First-principles data

With RPBE, we obtain for rhombohedral NaLiTa₂O₆ in R3, rhombohedral a theoretical smallest direct gap of 3.499 eV. Calculations on monoclinic GaAl₃O₆ in Cm, monoclinic with HSE06@PBE yield a theoretical smallest direct gap of 5.956 eV. When GaAl3O6 (alloy, R-3c) is measured, the band gap is 7.88 eV (film, XPS energy-loss onset). With DFT (PBEsol), we obtain for zinc-blende GaN in F4̄3m, cubic (+3% [111] uniaxial strain) a theoretical smallest direct gap of 1.269 eV. When unstrained GaN (zinc blende, F-43m) is measured, the band gap is 3.28 eV (direct). With HSE06 hybrid DFT, we obtain for monoclinic Ga₅InN₆ in P2/m, monoclinic (using the Sc₅InN₆ cell parameters) a theoretical smallest direct gap of 1.520 eV. Calculations on BaHfSn2O7 in Imma (on the lattice of BaHfTi2O7) with HSE06 hybrid DFT yield a theoretical smallest direct gap of 4.380 eV. Calculations on monoclinic ZrGeSi₂O₈ in C2/m, monoclinic (biaxial ε∥ = +0.8%, (001) plane) with DFT (PBEsol) yield a theoretical smallest direct gap of 2.941 eV. Calculations on cubic perovskite KSnI₃ in Pm3̄m, cubic with B3LYP yield a theoretical smallest direct gap of 1.462 eV. Calculations on rhombohedral ScAlO₃ in R3c, rhombohedral (at 2 GPa) with DFT (PBEsol) yield a theoretical smallest direct gap of 4.837 eV. With HSE06@PBE, we obtain for monoclinic WMo₂S₆ in Cm, monoclinic (uniaxial strain ∥ [010]: +1.5%, transverse dimensions constant) a theoretical smallest direct gap of 1.774 eV. Calculations on a free-standing 2D crystal of SnSiSSe₃ with HSE06 hybrid DFT yield a theoretical smallest direct gap of 1.238 eV. With HSE03, we obtain for zinc-blende GaP a theoretical smallest direct gap of 2.702 eV. In experiments on GaP (F-43m), the smallest direct gap is 2.78 eV (298 K, at zone centre). With SCAN, we obtain for tetragonal Ba₃ZrTi₂O₉ in P4mm, tetragonal (biaxial ε∥ = -2%, (001) plane) a theoretical smallest direct gap of 2.574 eV. With HSEsol, we obtain for monoclinic Si₂CO₆ in C2, monoclinic a theoretical smallest direct gap of 8.305 eV. Calculations on rhombohedral Ga₂InN₃ in R3, rhombohedral (+0.8% [0001] uniaxial strain) with r2SCAN meta-GGA yield a theoretical smallest direct gap of 1.139 eV. Calculations on cubic Ba₂PbSnO₆ in Fm3̄m, cubic (using the Ba₂TiSnO₆ cell parameters) with HSE06 hybrid DFT yield a theoretical smallest direct gap of 1.643 eV. With HSE06 hybrid DFT, we obtain for Sn2SSe in Pmn21 (+3% biaxial strain in the (010) plane, other dimensions held) a theoretical smallest direct gap of 1.575 eV. With GW (G₀W₀@LDA), we obtain for cubic perovskite PbTiO₃ (Pm-3m starting model) a theoretical smallest direct gap of 2.822 eV. With r2SCAN meta-GGA, we obtain for orthorhombic GeSiO₄ in Cmmm, orthorhombic a theoretical smallest direct gap of 4.058 eV. Calculations on WMoSe2Te2 in P3m1 (-0.5% biaxial strain in the (0001) plane) with HSE06 hybrid DFT yield a theoretical smallest direct gap of 1.770 eV. Calculations on tetragonal BeO in P4₂/mnm, tetragonal with HSE06@PBE yield a theoretical smallest direct gap of 9.087 eV. Measurements on BeO (P63mc) find a band gap of 10.4 eV. With LAK, we obtain for Hf3ZrO8 in Pmm2 a theoretical smallest direct gap of 5.165 eV. With HSE06@PBE, we obtain for tetragonal PbSrZr₂O₆ in P4/mmm, tetragonal a theoretical smallest direct gap of 4.459 eV. With HSE06@PBE, we obtain for monoclinic CO₂ in C2, monoclinic (biaxial ε∥ = -3%, (001) plane) a theoretical smallest direct gap of 10.31 eV. Calculations on CsKPtF6 in F-43m with SCAN yield a theoretical smallest direct gap of 3.457 eV.